Calculated properties

## ordered MgGa₄.₅Al₀.₅ in P4/mmm, tetragonal, silicon on the gallium site (site 1 of 4), 1 in 18
optB86b-vdW results
remark: doubtful: it includes the strain energy of another functional's geometry
substitution energy: 0.69 eV

## BaFeP in P4/nmm, tetragonal, (100) facet, 5.7 Å film
DFT-HSE06 results
remark: doubtful
work function: 2.54 eV

## BaAg₂Sn₂ in I4/mmm, tetragonal, (100) facet, 4.8 Å film
DFT-r2SCAN results
mean NN distance: 2.909 Å
film thickness t from the outermost nuclear positions: 2.868 Å
minimum interatomic distance: 2.795 Å

## Cs₂ScCl₅ in P4/mmm, tetragonal, hafnium on the scandium site, 1 in 4
DFT-PBEsol results
substitution energy: 2.07 eV

## Cs2MnBr6 in Fm-3m
MACE-MPA-0 (machine-learned potential) results
remark: without LO-TO splitting
top zone-centre optical mode: 248 1/cm

## BaAg₃In₄ in P4/mmm, tetragonal
DFT-r2SCAN results
DOS within ~0.4 eV of E_F: 0.423 states/eV per atom

## MnAu7 in I4/mmm, neutral Mn interstitial, 32-atom cell, Au-rich
DFT-HSE06 results
remark: doubtful: it includes the strain energy of another functional's geometry
E_form: 3.96 eV

## TaNbO₅ in P2₁/m, monoclinic, (010) facet, 9.6 Å film
vdW-DF-cx results
conduction band minimum below the vacuum level: 4.18 eV

## Rb2AcOsO6 in Fm-3m, (110) surface, 9.2 Å film
DFT-HSE06 results
remark: doubtful: it includes the strain energy of another functional's geometry
surface formation energy: 0.65 J/m²

## Au6In2BiSb3 in Pm
PET-OMat-S (machine-learned potential) results
E_f: -0.12 eV atom⁻¹

## LaAuZnAs₂ in P3m1, trigonal, cadmium on the zinc site, 1 in 9
SevenNet-0 (machine-learned potential) results
substitution energy: 0.00 eV

## tantalum monocarbide (TaC) in I4/mmm, tetragonal, boron on the carbon site, under -1.6% of biaxial strain in the (001) plane, 1 in 16
DFT-PBEsol results
remark: doubtful
substitution energy: 0.26 eV

## InAl3P3Sb in R3m, Zn substituting for Al (next to 4 P), 1 in 12
DFT-HSE06 results
remark: doubtful
calculated maximum bandgap in the neighbourhood of the Fermi energy: 1.086 eV
total magnetization of the cell: 0.000 Bohr magnetons
largest single-site spin moment (m_max): 0.000 Bohr magnetons

## Al₃B₂As₅ in I4̄m2, tetragonal, gallium on the boron site, 1 in 10
DFT-HSE06 results
remark: doubtful: it includes the strain energy of another functional's geometry
substitution energy: -1.48 eV

## SrMg₂Rh₂ in P4/mbm, tetragonal, neutral vacant strontium site, 30-atom cell
DFT-HSE06 results
DOS within ~0.4 eV of E_F: 0.361 states/eV per atom

## MgMnIn₄S₈ in R3m, rhombohedral, phosphorus on the sulfur site (next to 3 In and 1 Mg), 1 in 16
DFT-PBEsol results
remark: not the ground state
substitution energy: 1.79 eV

## B₄P₃As in P3m1, trigonal, (112̄0) facet, 8.1 Å film
DFT-HSE06 results
E_vac − E_VBM: 6.03 eV

## CoPd in P6̄m2, hexagonal
r2SCAN+rVV10 results
DOS within ~0.2 eV of E_F: 0.853 states/eV per atom
spin polarization ratio near the Fermi energy: -68.80 %
largest single-site spin moment (m_max): 2.227 Bohr magnetons
expt.: CoPd (alloy, Fm-3m): ordered moment 2 μB (for Co, neutron diffuse scattering)

## TiTa₃Nb₂C₃ in P3m1, trigonal, neutral vacant titanium site, 36-atom cell, from the pure elements
DFT-PBEsol results
E_form: 5.27 eV

## Cr₃CN in Cmcm, orthorhombic, (110) facet, 5.3 Å film
v2-sregTM results
work function: 4.26 eV

## InGa7P6Sb2 in Pm, Ge substituting for Sb (next to 3 Ga and 1 In), 1 in 4
DFT-PBEsol results
remark: doubtful
substitution energy: 0.20 eV

## HgZn4Te5 in Imm2
Stillinger-Weber (force field) results
volume: 29.4 A^3/atom

## LaAu₄Ga₃ in P4/mmm, tetragonal, neutral native gold interstitial, 32-atom cell, from the pure elements
N12 results
remark: doubtful: it includes the strain energy of another functional's geometry
E_form: -0.20 eV

## trirutile-type nickel tantalate, calcium on the tantalum site, 1 in 8
r2SCAN-L results
remark: doubtful: it includes the strain energy of another functional's geometry
substitution energy: 5.16 eV

## B4P3N in Imm2
M06-SX results
calculated bandgap energy: 0.96 eV

## NaLiNb2Se4 in P-3m1
DFT-PBEsol results
volume: 18.8 A^3/atom

## HfTiWGe₆ in P2, monoclinic, neutral titanium-on-tungsten antisite defect, 36-atom cell, from the pure elements
DFT-r2SCAN results
E_form: -1.59 eV

## antiperovskite Sr3SnO in Pm-3m
MACE-MPA-0 (machine-learned potential) results
isotropic shear modulus μ (Hill approximation): 36.87 GPa
Hill-averaged Young's modulus: 87.45 GPa
single-crystal elastic constant C11: 87.52 GPa
single-crystal elastic constant C12: 25.88 GPa
single-crystal elastic constant C44: 41.56 GPa
Voigt-Reuss-Hill Poisson ratio ν_VRH: 0.186

## CaPS₃ in R3̄, rhombohedral, neutral phosphorus-on-sulfur antisite defect, 40-atom cell, from the pure elements
rVV10 results
E_form: 2.52 eV

## YMnFeGe₂ in F222, orthorhombic
v2-sregTM results
total magnetic moment per atom: 0.68 μ_B/atom

## HfNb2Sn in P21/m, (100) surface, 4.2 Å film
DFT-HSE06 results
DOS within ~0.2 eV of E_F: 0.833 states/eV per atom

## Ir₃Si₇ in Im3̄m, cubic, neutral vacant silicon site (next to 3 Ir and 1 Si), 40-atom cell, Ir-rich
DFT-PBEsol results
E_form: 1.63 eV